Computed values

crystal; symmetry; system; functional; calculated lowest direct bandgap [eV]; lab value
ordered Sn₀.₅Ge₀.₅SSe; -; freestanding sheet, uniaxial strain of +2% parallel to the shortest primitive vector, no Poisson relaxation; HSE06@PBE; 1.149; -
Ba₃WS₆; Fm-3m; at 6 GPa; B3LYP; 1.129; -
Sc4InN5; I4/m; +2% biaxial strain in the (001) plane, other dimensions held; HSE06; 2.592; -
SnWO₅; Pmm2; -; HSE06@PBE; 3.394; -
In₅AlP₄As₂; P3m1; (0001) plane strained biaxially by -2%; HSE06@PBE; 1.111; -
ordered Ga₀.₅Al₀.₅N; P3m1; -; rSCAN; 3.421; -
Li₂PdO₂; Immm; -0.75% [010] uniaxial strain; GW (G0W0 from PBEsol); 3.424; -
cubic perovskite strontium titanium oxide; -; +0.5% [111] uniaxial strain; PBE; 2.249; unstrained SrTiO3 (perovskite, Pm-3m): smallest direct gap 3.75 eV (ellipsometry)
ordered Ba₀.₅Sr₀.₅F₂; R-3m; -; HSE06@PBE; 8.938; -
In4P3As; Amm2; -; PBE; 0.547; -
Ga₃PAs₂; P3m1; P3m1 ordering, 33% unlike pairs; PBEsol; 0.670; -
CuPt-ordered GaP₀.₅As₀.₅; -; -; HSEsol; 1.847; GaP0.5As0.5 (alloy, F-43m): smallest direct gap 2.04 eV (polycrystal, 1e+17 carriers per cm³, 300 K, electroreflectance)
PbCaSb₄O₁₂; P-31m; +1% [1-100] uniaxial strain; PBEsol; 2.789; -
rhombohedral Bi2Se3; R-3m; -; GW (G0W0 from PBEsol); 0.406; optical gap 0.29 eV (295 K, onset of interband absorption in infrared transmittance)
InAlO₃; P6₃/mmc; -; PBE; 2.716; -
otavite (CdCO3); R-3c; -; r2SCAN; 4.402; -